Simulation summary

Within r2SCAN+rVV10, MgIn2Se2S2 (R-3m) is found to have a cell volume per atom of 25.5 A^3/atom.
LaGdO2 (I41/amd) was studied in r²SCAN, where its maximum on-site magnetic moment equals 6.94 Bohr magnetons, its spontaneous magnetization equals 0.00 T, its spin polarization ratio at the Fermi energy (absolute value) equals 0.00 % and its energy of the lowest non-ferromagnetic order relative to the ferromagnetic state equals -29.9 meV per magnetic atom.
The (1 0 1) surface of tetragonal FeNb4P (#124) (spin-paired calculation) was studied in PBEsol, where its specific surface energy equals 2.50 J/m2.
The (0 1 1) surface of monoclinic C6N6O3 (#4) was studied in r2SCAN+D4, where its specific surface energy equals 0.11 J/m2.
rhombohedral Pd2Te3 (#166) was studied in optB86b-vdW, where its cell volume per atom equals 23.8 A^3/atom.
Within r2SCAN+rVV10, the (10-11) surface of rhombohedral Pt3Te2 (#155) is found to have a work function of 4.58 eV.
In experiments on Sb2Se1.5Te1.5 (alloy), the optical gap is 0.09 eV (optical properties). rhombohedral Sb4Se3Te3 (#160) was studied in HSE06, where its calculated E_g equals 0.35 eV.
Within r²SCAN, monoclinic Ni7Pd3 (#12) is found to have a cell volume per atom of 12.0 A^3/atom.
hexagonal In3Nd10Te3 (#189) was studied in r²SCAN, where its bulk modulus B_0 equals 55 GPa.
Within r²SCAN, the (1 1 1) surface of cubic Cs2F6LiTl (#225) is found to have an ionisation energy of 7.03 eV.
trigonal AlCs2F6Li (#164) was studied in G0W0 with spin-orbit coupling, where its calculated E_g equals 11.93 eV.
Within rev-vdW-DF2, trigonal PdSe2Th (#156) is found to have a cell volume per atom of 25.6 A^3/atom.
Within r²SCAN, hexagonal B4NbV (#191) is found to have a mass density of 6.09 g/cm^3, a decomposition energy ΔE_d (compound minus competing phases) of 15 meV per atom, an E_coh of 6.73 eV per atom and a total density of states (TDOS) at E_F of 0.37 per eV per atom.
Within r²SCAN, the (0 0 1) surface of monoclinic B2C3Th3 (#10) is found to have a specific surface energy of 1.19 J/m2.
tetragonal Ga2Ru (#123) was studied in r²SCAN, where its mass density equals 7.97 g/cm^3, its decomposition energy ΔE_d (compound minus competing phases) equals 88 meV per atom, its E_coh equals 4.33 eV per atom and its total density of states (TDOS) at E_F equals 0.35 per eV per atom.
Measurements on SnTaS2 (P63/mmc) find a volume of 20.49 Å³/atom (diffraction). SnTaS2 (P63/mmc) was studied in r2SCAN+rVV10, where its cell volume per atom equals 20.7 A^3/atom.
Within rev-vdW-DF2, tetragonal AuCl (gold monochloride) (#141) is found to have a calculated smallest direct band-gap energy E_g,dir of 1.65 eV.
Within r²SCAN, orthorhombic MnNi2 (#65) (remark: the magnetic order is undecided) is found to have a magnetization M of 1.63 μB/atom.
tetragonal SiW (#129) was studied in r²SCAN, where its mass density equals 12.58 g/cm^3, its decomposition energy ΔE_d (compound minus competing phases) equals 6 meV per atom, its E_coh equals 6.55 eV per atom and its total density of states (TDOS) at E_F equals 0.19 per eV per atom.
Within r²SCAN, orthorhombic Ga3Sr2 (#63) is found to have a shear modulus of 27 GPa and an elastic modulus of 67 GPa.
monoclinic CuO3V (#15) was studied in HSE06, where its calculated E_g equals 1.48 eV.
Within r²SCAN, the (0001) surface of hexagonal BaGdGe2Zn2 (#194) is found to have a work function of 1.74 eV.
Within r²SCAN, orthorhombic GaNTa3 (#63) is found to have a calculated E_g of 0.00 eV.
orthorhombic Cs2ZrO3 (caesium zirconate) (#63) was studied in HSE06, where its formation energy equals -2.49 eV per atom.